First-principles data

PET-OMAD-S+D3(BJ) (machine-learned potential) predicts that CuAu-ordered copper gallium disulfide [P-4m2] has a volume of 17.7 Å³/atom. In experiments on CuGaS2 (I-42d), the volume is 18.75 Å³/atom (diffraction).
PET-OMat-S (machine-learned potential) predicts that hexagonal Sc3Ir2Sn3 [P-62m] has a volume of 20.3 Å³/atom.
GFN1-xTB (tight binding) gives ZrSe2 [R-3m] (at 4 GPa) (remark: doubtful: it relaxed to a cell whose proportions differ from the given one's by over 8%) a volume of 22.9 Å³/atom.
PET-OMat-S (machine-learned potential) gives tetragonal VRh2Sn [I4/mmm] a volume of 15.4 Å³/atom. As measured, it has a volume of 15.04 Å³/atom (diffraction).
SevenNet-0 (machine-learned potential) gives Mg2CdHgSe4 [Pm] a volume of 30.0 Å³/atom.
r2SCAN predicts that orthorhombic VMnIrNi [Pmmm] (remark: doubtful) has a volume of 12.8 Å³/atom.
PBEsol predicts that cubic BaPt4Zn [F-43m] has a volume of 18.6 Å³/atom.
r²SCAN+SOC predicts that VMo3Ga2C2 [P3m1] has a volume of 12.8 Å³/atom.
LDA gives Ru3NbN4 [Pm-3m] (remark: doubtful) a volume of 9.7 Å³/atom.
r²SCAN+rVV10 gives hexagonal Ti6BSb2 [P-62m] a volume of 16.5 Å³/atom.
PET-OMat-S+D3(BJ) (machine-learned potential) predicts that rhombohedral Na3Ag3SbAs [R3m] has a volume of 23.4 Å³/atom.
r²SCAN+SOC gives tetragonal CaGaN [P42/mmc] a volume of 16.8 Å³/atom. When CaGaN (P4/nmm) is measured, the volume is 16.05 Å³/atom (diffraction).
HSE06+D3(BJ) gives RbTaOI3Br [P1] a volume of 30.7 Å³/atom.
PBEsol gives rhombohedral Cs4ZnP2 [R-3m] (biaxially strained by -1.6% in the (0001) plane) a volume of 39.9 Å³/atom.
LDA predicts that monoclinic nickel trialuminide (NiAl3) [C2/m] (under uniaxial strain of +2% in the [100] direction) has a volume of 13.3 Å³/atom.
r²SCAN+rVV10 predicts that InGaTe2 [P4/mmm] (at 3 GPa) has a volume of 26.1 Å³/atom.